Simulation summary

## CrAs2(010) slab (Cmc2_1), 11.3 Å thick layer
PBEsol results
electron work function: 4.86 eV

## Ti5GeSb2 (C2/c)
HSE06 results
DOS near EF (about ±0.4 eV): 0.556 states/eV per atom

## Ga2InPd8(001) slab (Immm), 12.1 Å thick layer
PBEsol+DMFT results
largest long-lived d-shell local moment in the paramagnetic state: 0.015 μB
max. instantaneous d moment: 0.692 μB

## MnB4, (010)-cut slab, ≈11 Å thick, B → C substitution at the outermost B sites
PBEsol+DMFT results
largest long-lived d-shell local moment in the paramagnetic state: 0.657 μB
max. instantaneous d moment: 1.999 μB
mass enhancement factor: 1.676

## SnCuAg2S4 (I-4), point defect As_S, 6.25% As doping
r²SCAN+D3(BJ)-ATM+SOC results
DOS near EF (about ±0.4 eV): 0.520 states/eV per atom

## Cu2Ag7 (C2/m)
r²SCAN+SOC results
formation enthalpy: 0.05 eV atom⁻¹

## L10 PtCo
LDA results
DOS near EF (about ±0.4 eV): 1.268 states/eV per atom
spin polarization near EF: -47.97 %
largest local spin magnetic moment μ_spin: 1.745 μB
lab value: ordered moment 1.7 μB (for Co, on a powder)

## TaCrSr2O6 (I4/m), point defect Rb_Sr, substitution level 1/8
PBEsol results
remark: not the ground state
total spin magnetic moment of the cell: 11 μB
largest local spin magnetic moment μ_spin: 2.196 μB